Computed values

Q: What does HSE06 give for FeSi-type RuGe (-1% uniaxial strain along [001]) (remark: doubtful)?
A: The calculated energy band gap is 0.5 eV.
Measurements on unstrained RuGe (B20 cubic, P213) find a band gap of 0.15 eV (ceramic, electrical resistivity).

Task: estimate the r2SCAN result for HgS (space group P4₂/mnm, no. 136).
Answer: calculated energy band gap 0.0 eV
Experimentally, HgS (α (trigonal)) has a band gap of 2.0 eV.

Q: What does PET-MAD-S 1.6 (machine-learned potential) give for Hg₂SiTe₄ (space group I4̄2m, no. 121) (remark: without LO-TO splitting)?
A: The highest optical phonon frequency at Γ is 344 cm⁻¹.

Q: What does r2SCAN+SOC give for YAu₂Al₂ (space group I4/mmm, no. 139)?
A: The ΔEf is -0.8 eV/atom.

Task: estimate the LDA result for Co₄Cu₅ (space group I4/mmm, no. 139) (on the lattice of Co4Pt5).
Answer: net magnetization 0.8 μ_B/atom

Task: estimate the HSE06 result for C49 TiSi2 (space group Cmcm).
Answer: average DOS within approximately ±0.2 eV of the Fermi level 0.200 states/eV per atom

Q: What does HSE06 give for Sc₂Te₂Se (space group Cc, no. 9)?
A: The ΔEf is -1.6 eV/atom.

Task: estimate the r2SCAN result for BaO (space group P4₂/mnm, no. 136).
Answer: volume 27 Å3/atom

Task: estimate the optB88-vdW result for Sr₂SCl₂ (space group P3̄m1, no. 164) (on the lattice of Ca2SCl2) (remark: without LO-TO splitting).
Answer: highest optical phonon frequency at Γ 279 cm⁻¹

Task: estimate the r2SCAN+rVV10 result for MgY₂GeO₆ (space group R3̄, no. 148).
Answer: ΔEf -3.2 eV/atom

Q: What does optB88-vdW give for Ti₆HfNb₂In₃ (space group Cmmm, no. 65)?
A: The average DOS within approximately ±0.4 eV of the Fermi level is 1.206 states/eV per atom.

Q: What does r2SCAN give for K₂Li₂SeTe (space group P4mm, no. 99) (+1.2% uniaxial strain along [110])?
A: The a is 4.694 Å, the lattice parameter c is 7.461 Å, the density ρ is 3.017 g/cm³, the mean nearest-neighbour (NN) spacing is 2.950 Å, the minimum first-shell distance around Te is 2.821 Å and the longest Te bond length in the first coordination shell is 2.821 Å.

Task: estimate the r2SCAN result for Ba5Bi2OSe (space group P4/mmm).
Answer: ΔEf -1.8 eV/atom

Task: estimate the PBEsol result for Ba₃SnO (space group Imma, no. 74) (remark: without LO-TO splitting).
Answer: highest optical phonon frequency at Γ 287 cm⁻¹

Q: What does PBEsol give for BaWF6 (space group P312)?
A: The min. optical phonon freq. at Γ (imag. as negative) is 10.49 cm⁻¹.

Task: estimate the r2SCAN+D3(BJ) result for Ti₃GeN₄O₂ (space group P1, no. 1) (remark: doubtful: it includes the strain energy of another functional's geometry).
Answer: ΔEf -1.7 eV/atom

Q: What does PBEsol give for Na₃CdH₅ (space group I4/mcm, no. 140)?
A: The min. optical phonon freq. at Γ (imag. as negative) is -184.3 cm⁻¹, the orientationally averaged electronic relative permittivity εr,∞ is 3.808, the n_avg (long-wavelength limit, mean over directions) is 1.951 and the ne − no is 0.021.

Task: estimate the AM05 result for In₅N₂P₂As (space group R3m, no. 160).
Answer: volume 22 Å3/atom

Task: estimate the r2SCAN result for YTi₂ (space group R3̄m, no. 166) (remark: doubtful).
Answer: c-axis Drude plasma frequency 2.454 eV

Task: estimate the r2SCAN result for SrIn2P2 (space group R-3m).
Answer: min. optical phonon freq. at Γ (imag. as negative) 63.09 cm⁻¹, lattice thermal conductivity at 300 K, averaged over x, y and z 8.107 W/(m K), 300 K lattice thermal conductivity (LTC) transverse to the c axis 8.558 W/(m K), κph ∥ c at 300 K 7.204 W/(m K) and mean phonon thermal conductivity κph at 300 K, excluding phonon-isotope scattering 8.136 W/(m K)

Task: estimate the LDA result for Na3Ag3Sb2 (space group R-3m).
Answer: volume 24 Å3/atom

Task: estimate the r2SCAN result for Cs2TiF4Cl2 (space group C2/m) (at 1 GPa).
Answer: min. optical phonon freq. at Γ (imag. as negative) 36.44 cm⁻¹

Q: What does PBEsol give for Hf₈Rh₂AgAu (space group I4/mmm, no. 139) (-3% biaxial strain in the (110) plane)?
A: The min. optical phonon freq. at Γ (imag. as negative) is 60.57 cm⁻¹.

Q: What does r2SCAN+D3(BJ) give for Sr₂TeBr₂ (space group R3̄m, no. 166) (remark: without LO-TO splitting)?
A: The highest optical phonon frequency at Γ is 162 cm⁻¹.